DFT results

optB88-vdW predicts that a freestanding sheet of PtSe₂ has an electron affinity of 4.56 eV.
PBE predicts that Ge₅SiN₈ (No. 82) (remark: doubtful) has a formation energy of -0.09 eV/atom.
LDA predicts that a (010) slab of Ni₂GeSi (No. 11) (film thickness 6.7 Å) has a mean distance to the nearest neighbour of 2.247 Å, a distance between the film's outermost nuclei of 5.248 Å and a shortest distance between two atoms of 2.221 Å.
PBEsol gives a (100) slab of CdKSb (No. 129) (film thickness 4.8 Å) a mean distance to the nearest neighbour of 3.032 Å, a distance between the film's outermost nuclei of 2.859 Å and a shortest distance between two atoms of 2.820 Å.
PET-MAD-S 1.6 (machine-learned potential) predicts that HfTeHF (No. 47) has a volume of 22.7 Å³/atom.
SevenNet-0 (machine-learned potential) predicts that a (001) slab of monoclinic HfO₂ (film thickness 5.2 Å) has a surface energy of 1.15 J/m2.
PBEsol gives a (0001) slab of hcp Cu (film thickness 4.2 Å) (remark: doubtful) a density of states within about 0.2 eV of the Fermi level of 0.355 states/eV per atom.
SevenNet-0 (machine-learned potential) predicts that a (010) slab of ZnCd₂SeTe₂ (No. 44) (film thickness 4.3 Å) has a surface energy of 0.15 J/m2.
SCAN gives a neutral Sn monovacancy (site 1 of 2) in Sn₂GeSiO₈ (No. 35) (vs. pure elements, 24 atoms/cell) (remark: doubtful: it includes the strain energy of another functional's geometry) a formation energy of 12.05 eV.
PBE+D3(BJ) predicts that a sheet of Ta2Se5 (Pmmn) (2 layers) has a cleavage energy of 0.31 J/m2.
r²SCAN gives Ba2HfZrO6 (P4/mmm) a lattice constant a of 4.185 Å, a lattice constant c of 8.371 Å, a density of 7.254 g/cm³, a mean distance to the nearest neighbour of 2.259 Å and a mean distance from Hf to its 6 nearest neighbours of 2.086 Å.
MACE-MPA-0 (machine-learned potential) predicts that a neutral Au vacancy (site 4 of 4) in InAu7O4 (C2/m) (36-atom cell, from the pure elements) has a formation energy of -0.47 eV.
PBEsol predicts that C40 NbSi₂ (No. 181) has a volume of 14.4 Å³/atom. As measured, NbSi2 (P6422) has a volume of 14.60 Å³/atom (diffraction).
PBE+D3(BJ) gives a (0001) film of Si3N4 (about 7 Å thick, with Sb for the outermost N) an electron affinity of 3.69 eV.
Stillinger-Weber (force field) predicts that Hg₅SSe₄ (No. 160) has a shear modulus (Hill average) of 19.75 GPa, a Young's modulus (Hill average) of 52.87 GPa, an elastic constant C11 of 83.66 GPa, an elastic constant C12 of 41.85 GPa, an elastic constant C13 of 38.59 GPa and an elastic constant C33 of 86.34 GPa.
PBE0@PBE gives a freestanding sheet of CdCl₂ (No. 115) (N = 3 layers) an electron affinity of 3.87 eV.
r2SCAN+D3(BJ) gives a (112̄0) slab of 2H-CuScO₂ (No. 194) (film thickness 8.1 Å) a computed band gap of 2.45 eV. Measurements on bulk CuScO2 (phase not stated) find an optical gap of 3.3 eV.
PBEsol predicts that a neutral Ti-on-Ni antisite in NiTi2 (Fm-3m) (24-atom cell) has a mean outward shift of the defect site's first shell of neighbours of 0.057 Å and a largest shift of a host atom of 0.057 Å.
PW91 gives a neutral Sn monovacancy in SnSi₅ (No. 119) (Si-rich limit, 30-atom supercell) (remark: doubtful: it includes the strain energy of another functional's geometry) a formation energy of 1.69 eV.
PBEsol gives Mg₄Si₃GeN₈ (No. 1) (remark: doubtful: it includes the strain energy of another functional's geometry) an energy of mixing from MgGeN2 and MgSiN2 in the Pna21 structure of 4.501 meV/atom.
PET-OMAD-S (machine-learned potential) gives NbTa₂P₃ (No. 38) a volume of 15.5 Å³/atom.
PBE predicts that Ta substituting for W (next to 3 Se and 3 Te) in W2SeTe3 (P3m1) (25% Ta) has a computed gap between filled and empty levels of 0.000 eV.
PBE+D3 predicts that a neutral Ga monovacancy (site 1 of 2) in AlGaInP₃ (No. 156) (36-atom supercell) (remark: doubtful: the moment doesn't fit the electron count, so bands are partly filled on this k-mesh) has a net spin moment of the cell of 1.245 μB and a largest spin moment on one atom of 0.379 μB.
PBE+D3 gives a (101̄0) slab of wurtzite SnC (15.4 Å film with H-terminated surfaces) an electron affinity of 2.92 eV.
r²SCAN predicts that a (112̄0) slab of Ba₂PCl (No. 166) (film thickness 11.4 Å) has an electron affinity of 2.00 eV.
PBEsol gives a Sb dopant on a Ge site in GeSi₃C₃Sn (No. 156) (1 out of 4) a substitution energy of 1.07 eV.
PBEsol gives a (010) slab of Mg₄Se₃Te (No. 8) (film thickness 6.4 Å) an ionization potential of 5.80 eV.
LDA gives an Al dopant on a Si site (site 4 of 4) in Zr₃Si₅C₈ (No. 81) (1 out of 10) a lattice constant a of 5.061 Å, a lattice constant c of 7.166 Å, a mean distance from the doped site to its 4 nearest neighbours of 2.057 Å and a change in volume per atom of -4.935 %.
MS2 gives the (110) surface of 3C-SiC (F-43m) (10.9 Å film, hydrogen-capped) an ionization potential of 5.32 eV.
WC predicts that the (11-20) surface of Cd2SeTe (P3m1) (4.5 Å film) (remark: doubtful: it includes the strain energy of another functional's geometry) has a surface energy of 0.22 J/m2.
PBEsol predicts that Al₆AsP₃Sb₂ (No. 5) has an electron effective mass of 0.32 m_e.
PBE gives a Fe dopant on a Zn site (site 2 of 4) in ZnMgO₂ (No. 8) (25% Fe substitution) a lattice constant b of 3.314 Å, a lattice constant c of 5.704 Å, a mean distance from the doped site to its 4 nearest neighbours of 2.003 Å and a change in volume per atom of 0.369 %.